DFT results

Task: estimate the r²SCAN result for pyrite-type MgTe2.
Answer: calculated band gap 1.40 eV

Task: estimate the r²SCAN result for CaMg2P2 (P-3m1, trigonal).
Answer: shear modulus 46 GPa and Young's modulus 110 GPa

Task: estimate the r²SCAN result for BaZn2F6 (P-31m).
Answer: bulk modulus 67 GPa

Task: estimate the r²SCAN result for valentinite (Sb2O3).
Answer: bulk modulus 24 GPa
When it is measured, the bulk modulus is 27 GPa (powder, high-pressure X-ray diffraction).

Q: What does r2SCAN+rVV10 give for Ge3TeSe2 (P3m1, trigonal)?
A: The density is 5.75 g/cm³, the energy above competing phases is 55 meV/atom and the cohesive energy is 3.48 eV/atom.

Task: estimate the r²SCAN result for BaCrN2 (Cmce).
Answer: density 5.56 g/cm³, energy above competing phases 29 meV/atom, cohesive energy 4.75 eV/atom and states at Fermi level 0.21 per eV per atom

Q: What does r²SCAN give for YAgHg2F8 (I-4m2, tetragonal)?
A: The volume is 14.2 Å³/atom.

Task: estimate the the RPA on a reaction (on r2SCAN's orbitals) result for Mg2RhH4 (Immm, orthorhombic).
Answer: energy to give off H2 by the RPA 0.23 eV per molecule

Task: estimate the the RPA on formation and cohesion (on r2SCAN's orbitals) result for O3-NaScO2.
Answer: formation energy by the RPA -3.15 eV per atom and cohesive energy by the RPA 5.62 eV per atom

Task: estimate the HSE06 result for LuZnFeO4 (C2/m).
Answer: calculated band gap 3.47 eV

Q: What does r2SCAN+rVV10 give for As2Se3 (C2/m, monoclinic)?
A: The volume is 24.2 Å³/atom.
As measured, it has a volume of 23.13 Å³/atom (diffraction).

Task: estimate the r²SCAN result for the (11-22) surface of V3C (P6322, hexagonal).
Answer: surface energy 3.02 J/m2

Q: What does r²SCAN give for Fe4Ni5Zn (Pmmm, orthorhombic) (remark: the magnetic order is undecided)?
A: The largest atomic moment is 3.02 μB, the magnetisation is 1.50 T, the size of the spin polarisation at Fermi level is 47 % and the lead of parallel spins over the best other order is 3 meV per magnetic atom.

Q: What does r²SCAN give for Ti6MnRu5 (Immm, orthorhombic)?
A: The shear modulus is 113 GPa and the Young's modulus is 290 GPa.

Task: estimate the r2SCAN+U result for GdY3V4O16 (C222, orthorhombic).
Answer: density 4.55 g/cm³ and energy above competing phases 1 meV/atom

Task: estimate the r²SCAN result for rutile GeO2 (without spin polarization).
Answer: volume 9.4 Å³/atom
As measured, GeO2 (P42/mnm) has a volume of 9.22 Å³/atom (diffraction).

Q: What does r²SCAN give for SrLaAu3 (Cmcm)?
A: The formation energy is -0.85 eV/atom.

Q: What does r²SCAN give for V2IrC (P63/mmc, hexagonal)?
A: The shear modulus is 160 GPa and the Young's modulus is 405 GPa.

Task: estimate the r²SCAN result for TaCo2Pd (R-3m, rhombohedral).
Answer: volume 13.2 Å³/atom

Task: estimate the r2SCAN+rVV10 result for Sb6O13 (Cm).
Answer: volume 14.6 Å³/atom

Q: What does r²SCAN give for the (2 1 1) surface of Mg6SiO8 (Fm-3m, cubic)?
A: The surface energy is 2.25 J/m2.

Q: What does r²SCAN give for SiO2 (Cm, monoclinic)?
A: The formation energy is -3.00 eV/atom.
In the lab, SiO2 (alpha quartz, P3121) shows a formation enthalpy of -910.94 kJ/mol.

Q: What does r²SCAN give for Mg7Al22O40 (Cm, monoclinic)?
A: The formation energy is -3.23 eV/atom.

Q: What does HSE06 give for Al5O6(BO3) (Cmc21)?
A: The calculated least direct gap is 6.82 eV.

Q: What does r²SCAN give for the (10-12) surface of TaAu2 (P6/mmm, hexagonal)?
A: The surface energy is 1.71 J/m2.

Q: What does HSE06 give for In2O3 (Ima2, orthorhombic)?
A: The volume is 12.7 Å³/atom.
Experimentally, In2O3 (R-3c) has a volume of 12.61 Å³/atom (diffraction).

Task: estimate the a test of r2SCAN+U+rVV10's magnetic order (no splitting calculated) result for farringtonite-type Co3(PO4)2 (P21/c, monoclinic) (remark: not an altermagnet).
Answer: mean altermagnetic splitting in HSE06 0.000 eV

Task: estimate the r²SCAN result for α-GeTe (R3m).
Answer: volume 28.0 Å³/atom
When GeTe (Fm-3m) is measured, the volume is 26.81 Å³/atom (diffraction).

Task: estimate the the RPA on the bulk modulus (on r2SCAN's orbitals) result for perovskite CsCaCl3.
Answer: bulk modulus by the RPA 29 GPa
Measurements on it find a bulk modulus of 25.3 GPa (cubic perovskite, 290 K, high-pressure neutron powder diffraction).

Task: estimate the r²SCAN result for Sc3Au4Zn2 (Amm2, orthorhombic).
Answer: density 10.58 g/cm³, energy above competing phases 30 meV/atom, cohesive energy 3.90 eV/atom and states at Fermi level 0.69 per eV per atom

Q: What does r²SCAN give for BaCa2O3 (P-3m1)?
A: The volume is 16.0 Å³/atom.

Task: estimate the r²SCAN result for Ti5GaSb3 (P63/mcm, hexagonal).
Answer: formation energy -0.62 eV/atom